crystal & symmetry & method & remark & result & measured \\
\hline
HoMnO3 & #185 & r2SCAN & 4f moments left out & site-resolved spin magnetic moment of Mn 3.17 Bohr magnetons & ordered moment 3.5 μB (hexagonal, for Mn, 4.2 K) \\
MnPS3 & #12 & HSEsol & - & site-resolved spin magnetic moment of Mn 4.42 Bohr magnetons & ordered moment 4.43 μB (for Mn, by neutron diffraction) \\
MnPd & #221 & rev-vdW-DF2 & - & site-resolved spin magnetic moment of Mn 3.70 Bohr magnetons & MnPd (P4/mmm): ordered moment 4.4 μB (for Mn, neutron diffraction) \\
Mn3Sn & P63/mmc & rVV10 & - & site-resolved spin magnetic moment of Mn 1.88 Bohr magnetons & ordered moment 2.54 μB (single crystal, for Mn, single-crystal neutron diffraction at 300 K) \\
NaMnF3 & Pnma & vdW-DF2 & - & site-resolved spin magnetic moment of Mn 4.17 Bohr magnetons & - \\
α-MnSO4 & - & PBEsol & - & site-resolved spin magnetic moment of Mn 4.06 Bohr magnetons & ordered moment 4.8 μB (orthorhombic, for Mn, 4.2 K) \\
rock-salt MnO & Fm-3m & optB86b-vdW & - & site-resolved spin magnetic moment of Mn 4.02 Bohr magnetons & ordered moment 4.58 μB (for Mn) \\
iseite (Mn2Mo3O8) & - & SCAN & - & site-resolved spin magnetic moment of Mn 4.06 Bohr magnetons; site-resolved spin magnetic moment of Mo 0.01 Bohr magnetons & ordered moment 4.2 μB (for Mn, with the two Mn sites' moments constrained to be equal, at 2 K, by neutron diffraction, on a powder) \\
K2Mn(SO4)2·2H2O & #2 & vdW-DF-cx & - & site-resolved spin magnetic moment of Mn 4.17 Bohr magnetons & - \\
h-YMnO3 & #185 & r2SCAN & - & site-resolved spin magnetic moment of Mn 3.16 Bohr magnetons & ordered moment 3.24 μB (hexagonal, for Mn, 6 K, neutron powder diffraction) \\
helvine (Be3Mn4Si3O12S) & - & HSEsol & - & site-resolved spin magnetic moment of Mn 4.07 Bohr magnetons & - \\
β-MnB & - & r2SCAN+D4 & - & site-resolved spin magnetic moment of Mn 2.13 Bohr magnetons & - \\
Mn2ZnAs2 & #164 & optB88-vdW & - & site-resolved spin magnetic moment of Mn 3.22 Bohr magnetons & - \\
Na2MnGe2Se6 & #140 & HSEsol & - & site-resolved spin magnetic moment of Mn 4.38 Bohr magnetons & - \\
BaMn2P2 & I4/mmm & SCAN & - & site-resolved spin magnetic moment of Mn 3.66 Bohr magnetons & ordered moment 4.2 μB (ThCr2Si2-type tetragonal, powder, for Mn, neutron diffraction) \\
scacchite (MnCl2) & #166 & rev-vdW-DF2 & - & site-resolved spin magnetic moment of Mn 4.32 Bohr magnetons & - \\
BiMn2O5 & #55 & HSEsol & - & site-resolved spin magnetic moment of Mn 3.23 Bohr magnetons & - \\
MnGeP2 & I-42d & HSE06 & - & site-resolved spin magnetic moment of Mn 4.21 Bohr magnetons & - \\
cubic elpasolite Cs2KMnF6 & - & r2SCAN & - & site-resolved spin magnetic moment of Mn 3.23 Bohr magnetons & - \\
MnBr2 & #164 & optB88-vdW & - & site-resolved spin magnetic moment of Mn 4.38 Bohr magnetons & ordered moment 5 μB (trigonal, for Mn, 1.35 K) \\
hexagonal MnPtGa & #194 & revPBE & - & site-resolved spin magnetic moment of Mn 3.76 Bohr magnetons & - \\
C1b MnPtSn & - & B3LYP & - & site-resolved spin magnetic moment of Mn 4.35 Bohr magnetons & ordered moment 3.52 μB (cubic half-Heusler, for Mn, 2 K, powder neutron diffraction) \\
Pb2MnO4 & #114 & revPBE & - & site-resolved spin magnetic moment of Mn 2.41 Bohr magnetons & - \\
D8₈ Mn5Si3 & - & AM05 & - & site-resolved spin magnetic moment of Mn 1.07 Bohr magnetons & ordered moment 2.3 μB (for Mn, the largest of the sites' moments) \\
hauerite (MnS2) & #205 & PBE+U & - & site-resolved spin magnetic moment of Mn 4.45 Bohr magnetons & ordered moment 5 μB (pyrite, for Mn) \\
MnNb2O6 & Pbcn & revPBE & - & site-resolved spin magnetic moment of Mn 4.07 Bohr magnetons & - \\
Mn3Si & #225 & HSE06 & - & site-resolved spin magnetic moment of Mn 4.14 Bohr magnetons & ordered moment 0.19 μB (DO3, for Mn, A,C site) \\
Mn3O4 & #141 & HSE06 & - & site-resolved spin magnetic moment of Mn 4.05 Bohr magnetons & ordered moment 3.78 μB (hausmannite, for Mn, 29 K, tetrahedral A site) \\
MnB4 & #14 & revPBE+D3 & - & site-resolved spin magnetic moment of Mn 0.00 Bohr magnetons & - \\
CuMnO2 & C2/m & r2SCAN & - & site-resolved spin magnetic moment of Mn 3.26 Bohr magnetons & ordered moment 3.03 μB (for Mn, roughly, at 4 K, by neutron diffraction, on a powder) \\
LuMnO3 & P63cm & PBE+D3 & - & site-resolved spin magnetic moment of Mn 3.03 Bohr magnetons & ordered moment 3.7 μB (hexagonal, for Mn, 4.2 K) \\
beta-MnS & F-43m & B3LYP & - & site-resolved spin magnetic moment of Mn 4.27 Bohr magnetons & ordered moment 5 μB (β, for Mn, 4.7 K) \\